Calculated properties

1. trigonal Ga4B2PSb5 in P3m1, trigonal: DFT (LDA) average volume per atom 23 Å³ per atom
2. B20 OsSi: WC average volume per atom 13 Å³ per atom; vs experimental value: volume = 13.22 Å³/atom (diffraction)
3. rhombohedral NaIrS2 in R-3m, rhombohedral: DFT-PBEsol average volume per atom 18 Å³ per atom
4. tetragonal Sc3Ru2Ga in P4/mmm, tetragonal: PET-OMat-S (machine-learned potential) average volume per atom 17 Å³ per atom
5. rock-salt CaO in Fm-3m, -2% biaxial strain in the (111) plane: rigid-ion Morse (force field) average volume per atom 13 Å³ per atom; vs experimental value: unstrained CaO (Fm-3m): volume = 13.94 Å³/atom (298 K, diffraction)
6. hexagonal Ba2LiAuAs2 in P-6m2, hexagonal, +2% biaxial strain in the (10-10) plane: DFT-PBEsol average volume per atom 27 Å³ per atom
7. tetragonal CsKS in P42/mmc, tetragonal: DFT-HSE06 average volume per atom 40 Å³ per atom
8. tetragonal LaZnSi in I41md, tetragonal: N12 average volume per atom 21 Å³ per atom
9. tetragonal Ca4MgAg in P4/mmm, tetragonal: DFT-r2SCAN average volume per atom 33 Å³ per atom
10. rhombohedral Na3TaSSe3 in R3m, rhombohedral: DFT-r2SCAN average volume per atom 44 Å³ per atom
11. rhombohedral WSTe in R3m, rhombohedral, -1% biaxial strain in the (0001) plane: rVV10 average volume per atom 22 Å³ per atom
12. tetragonal TaWGeSi3 in P4mm, tetragonal: DFT-PBEsol average volume per atom 14 Å³ per atom